First-principles data

Calculations on Zr2CN in P4/mmm, No. 123 (in the unit cell of Ti2CN) with DFT (PBEsol) yield a calculated band gap of 0.00 eV. As measured, Rb2SnCl6 (Fm-3m) at ambient pressure has an optical gap of 4.42 eV (powder, diffuse reflectance). Calculations on Rb2SnCl6 in Fm-3m (at 1 GPa) with GLLB-SC yield a calculated band gap of 4.55 eV. With HSE06 hybrid DFT, we obtain for a sheet of CrOI (remark: not the ground state) a calculated band gap of 1.82 eV. When unstrained Ba2ZrTiO6 (alloy, Pm-3m) is measured, the band gap is 3.3 eV (diffuse reflectance). With GLLB-SC, we obtain for Ba2ZrTiO6 in P4/mmm, No. 123 (+2% [001] uniaxial strain) a calculated band gap of 4.45 eV. With DFT-LDA, we obtain for TiSn4S9Se in P3m1, No. 156 (remark: doubtful: the gap is so narrow that the bands may be crossed or inverted) a calculated band gap of 0.03 eV. Calculations on In2Al2N3Sb in P3m1, No. 156 ((0001) biaxial strain, ε∥ = -3%, ε⊥ = 0) with rev-vdW-DF2 yield a calculated band gap of 0.00 eV. With HSE06 hybrid DFT, we obtain for In6AlBN2P6 in Imm2 (+2.25% uniaxial strain along [010]) (remark: doubtful: the step to a band edge, which was taken from another method's bands, may not hold here) a calculated band gap of 0.00 eV. In experiments on unstrained RuAl (Pm-3m), the band gap is 0 eV (metallic, no gap). With DFT (PBEsol), we obtain for B2 RuAl in Pm-3m (+2.4% biaxial strain in the (001) plane, other dimensions held) a calculated band gap of 0.00 eV. When GaP (wurtzite, P63mc) is measured, the band gap is 2.13 eV (nanostructure, 4 K). With HSE06 hybrid DFT, we obtain for gallium(III) phosphide (GaP) in P63mc, No. 186 (in the unit cell of GaAs) a calculated band gap of 1.43 eV. Calculations on ZrTi2VSi4 in Pmm2, No. 25 (at 16 GPa) with DFT (PBE) yield a calculated band gap of 0.00 eV. With RPBE, we obtain for Fe5Co4Ni in Cmmm, No. 65 (+1.6% biaxial strain parallel to (001)) a calculated band gap of 0.00 eV. In the lab, MgZnO2 (alloy, P63mc) shows a band gap of 4.5 eV (film). With PBE+D3, we obtain for MgZnO2 in R3m, No. 160 (+0.8% biaxial strain parallel to (0001)) a calculated band gap of 1.54 eV. In experiments on unstrained In2Se3 (β, R-3m), the band gap is 1.31 eV. With PBE+D3(BJ), we obtain for β-diindium triselenide in R-3m, No. 166 (in the unit cell of Sb2Se3) a calculated band gap of 0.00 eV. Calculations on HfW3C2 in P63/mmc, No. 194 (+1% biaxial strain parallel to (0001)) with DFT (PBEsol) yield a calculated band gap of 0.00 eV. Calculations on Al2SeS in P-6m2, No. 187 with r2SCAN meta-GGA yield a calculated band gap of 1.52 eV. Calculations on In2AlGaAs4 in P3m1, No. 156 (at 1.5 GPa) with HSE06 hybrid DFT yield a calculated band gap of 0.95 eV. Calculations on TiMoS3 in P21/m, No. 11 (-2.25% biaxial strain parallel to (001)) with r2SCAN meta-GGA yield a calculated band gap of 0.00 eV. With r2SCAN meta-GGA, we obtain for SnSiGe2 in R3m, No. 160 (-2% biaxial strain parallel to (0001)) a calculated band gap of 0.00 eV. Calculations on Ag5Cl4Br in I4/mmm with r2SCAN meta-GGA yield a calculated band gap of 1.15 eV. With optB88-vdW, we obtain for NbWS4 in Cm, No. 8 (+1.2% biaxial strain parallel to (100)) a calculated band gap of 0.00 eV. With AM05, we obtain for AgTl4 in Im-3m, No. 229 (at 2 GPa) a calculated band gap of 0.00 eV. Calculations on ZrTi3O8 in C222, No. 21 (+1% [010] uniaxial strain) with r²SCANh yield a calculated band gap of 3.50 eV. Calculations on AgBiO2 in P21/m, No. 11 with r2SCAN meta-GGA yield a calculated band gap of 1.34 eV. As measured, KTa0.5Nb0.5O3 (alloy) has a band gap of 3.6 eV. Calculations on K2TaNbO6 in P4/mmm, No. 123 with optB88-vdW yield a calculated band gap of 1.46 eV.